DFT results

[HSE06@PBE] Sr2BiNbO6 [Amm2, #38]: calculated band gap = 4.4 eV
[HSE] Ge2SSe, sheet: calculated smallest direct gap = 1.517 eV
[GGA-PBE] TiNbAl6 [Cmmm, #65]: bulk modulus = 116 GPa
[GGA-PBE] SrHfO3 [Amm2, #38]: density = 7.254 g/cm³, mean distance to the nearest neighbour = 2.202 Å, lattice constant a = 4.154 Å, lattice constant b = 5.873 Å, lattice constant c = 5.894 Å, mean distance from the Hf site to its 6 nearest neighbours = 2.080 Å; vs observed: SrHfO3 (perovskite): density 7.74 g/cm³ (from unit-cell volume)
[GGA-PBE] MgSnN2 [R3m, #160], P = 7.5 GPa: lowest optical phonon at the zone centre (negative if imaginary) = 114.4 cm⁻¹
[GGA-PBE] Tb9Mo4Fe [P63/mmc]: lattice constant a = 9.382 Å, lattice constant c = 8.859 Å
[revTPSS] NaAuBr3 [C2/m, #12] (remark: doubtful: it includes the strain energy of another functional's geometry): energy of formation = -0.7 eV/atom
[GFN1-xTB (tight binding)] Ge8Si7C [Cm, #8], P = 6 GPa: volume = 20 Å³/atom
[GGA-PBE] TiWO5 [I4mm, #107] (remark: doubtful): hole mass (harmonic mean over directions) = 1.470 m_e
[HSE06@PBE] BAlAsBi [R3m, #160]: calculated smallest direct gap = 0.892 eV
[r²SCAN] CdTe, cell parameters taken from HgTe: mean electron mass = 0.09 m_e; vs observed: unstrained CdTe (zincblende, F-43m): electron mass 0.11 m_e (300 K)
[GGA-PBE] AlAs: hole mass (harmonic mean over directions) = 0.226 m_e
[GGA-PBEsol] TaP [P-6m2, #187], -0.75% biaxial strain parallel to (11-20): volume = 15 Å³/atom
[r²SCAN] IrCoAl2 [P4/mmm] (remark: doubtful: it includes the strain energy of another functional's geometry): energy of formation = -0.8 eV/atom
[r²SCAN+rVV10] CdMgSSe [P3m1, #156]: calculated band gap = 1.9 eV
[GGA-PBEsol] IrPtCoAl3 [P4mm, #99], under uniaxial strain of +0.8% in the [100] direction: lattice constant c = 9.462 Å, density = 11.17 g/cm³, mean distance to the nearest neighbour = 2.540 Å, shortest distance from Ir to its first shell of neighbours = 2.584 Å, longest distance from Ir to its first shell of neighbours = 3.014 Å, mean transverse strain = -0.307 %
[PET-OMAD-S (machine-learned potential)] TaNbC2 [P-6m2]: energy of formation = -0.6 eV/atom
[rev-vdW-DF2] SnGe3Se4 [Pm, #6], under uniaxial strain of +0.75% in the [010] direction: calculated band gap = 0.6 eV
[GGA-PBEsol] SnGeSi2O8 [Cmm2], +3.6% uniaxial strain along [100]: volume = 10 Å³/atom
[PET-OMat-S (machine-learned potential)] BaSe3 [P-421m], -1.5% uniaxial strain along [100]: energy relative to the unstrained cell = 0.546 meV/atom, uniaxial stress, positive in tension = -0.394 GPa
[SevenNet-l3i5 (machine-learned potential)] Au2SbBi [P4/mmm, #123]: energy of formation = 0.0 eV/atom
[PET-MAD-S 1.6 (machine-learned potential)] Sr2ZnN2 [I4/mmm], +2% biaxial strain in the (001) plane, other dimensions held: energy relative to the unstrained cell = 6.918 meV/atom, mean in-plane stress, positive in tension = 2.767 GPa
[GGA-PBEsol] PdZnPb8 [C222], +2.4% biaxial strain in the (010) plane: lattice constant a = 6.860 Å, lattice constant b = 11.81 Å, lattice constant c = 6.880 Å, density = 10.90 g/cm³, mean distance to the nearest neighbour = 2.900 Å, shortest distance from Pb to its first shell of neighbours = 2.865 Å
[GGA-PBE] PdCrO2 [C2/m, #12]: volume = 11 Å³/atom
[GGA-PBE] V2HfMoO8 [Cmmm, #65]: density of states within about 0.4 eV of the Fermi level = 0.477 states/eV per atom, spin polarisation near the Fermi level = 86.78 %, largest spin moment on one atom = 1.382 μB
[GGA-PBE] In2GaPAs2 [P3m1, #156] (remark: without LO-TO splitting): top optical phonon = 302 cm-1
[PET-OMat-S (machine-learned potential)] anti-CdCl2-type Cs2O: volume = 36 Å³/atom; vs observed: volume 33.10 Å³/atom (diffraction)
[GGA-PBE] L12 Pt3Ag [Pm-3m, #221]: density of states within about 0.2 eV of the Fermi level = 0.939 states/eV per atom, mean Fermi velocity = 4.158 10⁵ m/s
[GGA-PBE] Sc3CoBC3 [Cm]: volume = 12 Å³/atom
[GGA-PBEsol] CoFe4 [P-1], on the lattice of CoCu4 (remark: doubtful): mean distance to the nearest neighbour = 2.472 Å, mean distance from the Fe site to its 12 nearest neighbours = 2.509 Å
[vdW-DF2] shandite (Ni3Pb2S2), +2% biaxial strain parallel to (0001): calculated band gap = 0.0 eV
[rev-vdW-DF2] HfTaGe2 [P4/mmm]: elastic Debye temperature = 292.1 K